Calculated properties

Crystal; Space group; System; measured; Method; Remark; Result
HfSeTe; P1; -; -; r2SCAN; -; DOS within ~0.4 eV of EF 0.137 states/eV per atom
monoclinic Cu2SiS3; Cc; (010) surface, 16.6 Å film; bulk Cu2SiS3 (Cc): band gap 2.56 eV (powder); HSE06; -; computed band gap 1.61 eV
K3O4V; I-42m; (100) surface plane, 13.9 Å film; -; PET-OMat-S+D3(BJ) (machine-learned potential); -; surface energy γ 0.50 J/m2
PtSTe; C2/m; neutral S-on-Te antisite defect, 36-atom cell; -; r2SCAN+rVV10; -; "mean outward displacement of first-shell atoms from the defect site -0.046 angstrom; largest displacement magnitude among host-lattice atoms 0.094 angstrom"
CaIrSr2; Pnma; Fe substitutional on Ir, 1 in 8; -; HISS; -; "DOS within ~0.4 eV of EF 0.487 states/eV per atom; spin polarisation near the Fermi level -3.37 %; net magnetic moment of the simulation cell (spin only) 2.465 Bohr magnetons; highest spin moment of any atom 3.066 Bohr magnetons"
BiSe4Tl5; C2/m; -; -; HSE06; -; "a 19.04 angstrom; cell length b 4.306 angstrom; lattice parameter c 8.663 angstrom; density ρ 7.715 g/cm3; mean nearest-neighbour distance 2.992 angstrom; angle β between the conventional lattice vectors a and c 110.4 degrees"
CaFH2Rb; P4/mmm; Ba substitutional on Rb, 1 in 6; -; PET-OMat-S (machine-learned potential); -; substitution energy E_sub -0.25 eV
Al4NbNi2Ru3; Amm2; -; -; PBEsol; -; volume 13.2 A^3/atom
Ti2Rh3Cu; P-3m1; (10-10) surface, 11.1 Å film; -; HSE06; -; computed band gap 0.00 eV
ThSe2Cl2; C2/m; sheet, 3 layers; -; MGGAC; -; computed band gap 2.02 eV
S3SeVW; P3m1; P substitutional on S (site 1 of 6), 1 in 18; -; rVV10; -; substitution energy E_sub 1.78 eV
Mg5Sn2; Ibam; (110) surface plane, 13.1 Å film; -; r2SCAN+rVV10; doubtful: it includes the strain energy of another functional's geometry; surface energy γ 0.62 J/m2
AgAuGa2Se4; I-4; Mg substituting for Ag, 1 in 5; -; PBEsol; -; computed occupied-unoccupied gap 0.000 eV
NTi4; Cmmm; O substitutional on N, 1 in 6; -; PBEsol; -; DOS within ~0.4 eV of EF 0.862 states/eV per atom
InSb-IV; Cmcm; Ag substituting for In (site 2 of 2), 1 in 12; -; PET-OMat-S (machine-learned potential); doubtful: this method may have relaxed the cell to another structure than the given one; substitution energy E_sub 0.38 eV
Al3Hf4; P6/mmm; Y substitutional on Hf (14-fold site), under +3% of biaxial strain in the (0001) plane, 6.25% Y; -; PBEsol; -; DOS within ~0.4 eV of EF 0.529 states/eV per atom
As2AuTi6; P-62m; -; -; PET-MAD-S 1.6 (machine-learned potential); -; lowest zone-centre optic mode frequency (negative when imaginary) 101.1 1/cm
Cs2Se4Sn2Sr; C2/m; (010) surface plane, 6.3 Å film; -; HSE06; doubtful: the cells may differ in a second way, such as a distortion that only some of them made, so their differences needn't come from the stated change; E_vac − E_VBM 4.71 eV
V2W; P63/mmc; (10-10) surface plane, 8.5 Å film; -; PBEsol; -; surface energy γ 3.16 J/m2
Pb4SeTe3; Pm; neutral Se-on-Te antisite (site 1 of 3), 32-atom cell; -; GW (G0W0@r2SCAN); -; "computed largest spacing between adjacent energy levels near the Fermi level 0.581 eV; computed occupied-unoccupied gap 0.581 eV"
CCaNNi; P4/nmm; (100) surface plane, 8.6 Å film; -; r2SCAN+rVV10; -; WF 2.93 eV
CaAu2Ge2; I4/mmm; Sb substituting for Ge, 1 in 10; -; r2SCAN; -; "a 4.471 angstrom; lattice parameter c 10.48 angstrom; avg. dopant–NN distance (5 neighbors) 2.833 angstrom; relative change in volume per atom 2.441 %"
AlCuMg2; P4mm; Ca substitutional on Mg (next to 1 Al, 4 Cu and 8 Mg), 1 in 16; -; PBEsol; -; substitution energy E_sub 0.08 eV
Hg2Zn5S6Se; P1; neutral Zn vacancy (site 3 of 5), 28-atom cell, from the pure elements; -; LDA; doubtful: it includes the strain energy of another functional's geometry; formation enthalpy 3.83 eV